Computed values

LDA predicts that HfSnO4 [Cmmm, orthorhombic] has a theoretical E_g^dir of 2.421 eV.
Experimentally, AgGaO2 (β, cristobalite structure, Pna21) has a band gap of 2.18 eV. LDA gives α-AgGaO2 a theoretical E_g^dir of 1.704 eV.
In experiments on ZrO2 (tetragonal, P42/nmc), the smallest direct gap is 5.87 eV (film, nanostructure, 5 nm layers in Al2O3 nanolaminate, Al2O3 absorption subtracted, optical transmission and reflection). GLLB-SC predicts that ZrO2(100) [P42/nmc, tetragonal] (film 3.6 angstroms in thickness) has a theoretical E_g^dir of 6.542 eV.
Experiment gives Ga3P2Sb (alloy, F-43m) a band gap of 1.7 eV (film, spectroscopic ellipsometry). HSE06 predicts that Ga3P2Sb(11-20) [P3m1, trigonal] (film 4.0 angstroms in thickness) has a theoretical E_g^dir of 2.484 eV.
In experiments on BN (hexagonal (layered), P63/mmc), the smallest direct gap is 6.42 eV (film, 300 K, photocurrent excitation spectroscopy). revTPSS predicts that an atomically thin sheet of BN [P-6m2, hexagonal] (2-layer-thick film) has a theoretical E_g^dir of 4.693 eV.
PW91 gives CuP2 [P21/c, monoclinic] a theoretical E_g^dir of 0.863 eV.
Experimentally, GaS (P63/mmc) has a smallest direct gap of 3.05 eV. revPBE+D3 predicts that beta-GaS has a theoretical E_g^dir of 1.746 eV.
As measured, bulk SnS2 (CdI2 type (C6), P-3m1) has a smallest direct gap of 2.88 eV (direct transition, optical absorption). HSEsol gives a sheet of 4H-SnS2 [P63mc] (4 layers) a theoretical E_g^dir of 2.273 eV.
PBEsol predicts that MgCd2PAs(11-20) [P3m1, trigonal] (film 8.4 angstroms in thickness) (remark: doubtful: the gap is so narrow that the bands may be crossed or inverted) has a theoretical E_g^dir of 0.113 eV.
PBE gives Bi2O2Te(101) [I4/mmm, tetragonal] (film 3.8 angstroms in thickness) a theoretical E_g^dir of 1.440 eV.
PBE gives ScTlS2(11-20) [P63/mmc, hexagonal] (film 5.7 angstroms in thickness) a theoretical E_g^dir of 1.444 eV.
When bulk AgCl (phase not stated) is measured, the smallest direct gap is 5.46 eV (4.2 K, exciton peak plus binding energy, optical absorption). HSE06@PBE gives AgCl(10-10) [P63mc, hexagonal] (film 7.3 angstroms in thickness) a theoretical E_g^dir of 2.820 eV.
r2SCAN+D3(BJ) gives an atomically thin sheet of ordered SnS0.5Se1.5 [Cm, monoclinic] (3-layer-thick film) a theoretical E_g^dir of 1.124 eV.
PBE gives a (0001)-oriented film of Ga2O3 (t ≈ 9 Å, outermost Ga atoms replaced with In) a theoretical E_g^dir of 1.750 eV.
Experimentally, bulk Cs2HfCl6 (Fm-3m) has an optical gap of 5.6 eV (powder, photoluminescence excitation maximum of the intrinsic 375 nm emission). PBE predicts that the (111) surface of Cs2HfCl6 [Fm-3m] (11.9 Å film) has a theoretical E_g^dir of 4.312 eV.
r2SCAN+D3(BJ) gives an atomically thin sheet of HfSSe [Cm, monoclinic] (2-layer-thick film) a theoretical E_g^dir of 1.091 eV.
In the lab, Cd0.25Zn0.75O (alloy, P63mc) shows a band gap of 2.46 eV (film, near-band-edge luminescence). PBE0@PBE predicts that ordered Cd0.25Zn0.75O [Cm, monoclinic] has a theoretical E_g^dir of 2.668 eV.
HSE06@PBE gives orthorhombic BaI2(001) (film 16.3 angstroms in thickness) a theoretical E_g^dir of 4.637 eV.
When GeI2 (P-3m1) is measured, the band gap is 2.59 eV (optical measurement). rev-vdW-DF2 predicts that 1T-GeI2 has a theoretical E_g^dir of 1.964 eV.
PBE0@PBE gives the (11-20) surface of Li2TaNbO6 [R-3] (10.3 Å film) a theoretical E_g^dir of 5.751 eV.
Measurements on GeSe (Pnma) find a smallest direct gap of 1.52 eV (nanostructure, 4 layers, diffuse reflectance). LDA predicts that a sheet of α-GeSe [Pnma] (3 layers) has a theoretical E_g^dir of 0.864 eV.
In experiments on bulk LiGaS2 (Pna21), the band gap is 4.15 eV. r²SCAN gives LiGaS2(110) [Pna21, orthorhombic] (film 10.1 angstroms in thickness) a theoretical E_g^dir of 2.273 eV.
HSE06@PBE gives the (010) surface of GaAlAsP [Cm] (5.9 Å film) a theoretical E_g^dir of 1.116 eV.
HSE06@PBE predicts that ordered Ga0.5Al0.5As(100) [Pmn21, orthorhombic] (film 4.0 angstroms in thickness) has a theoretical E_g^dir of 2.508 eV.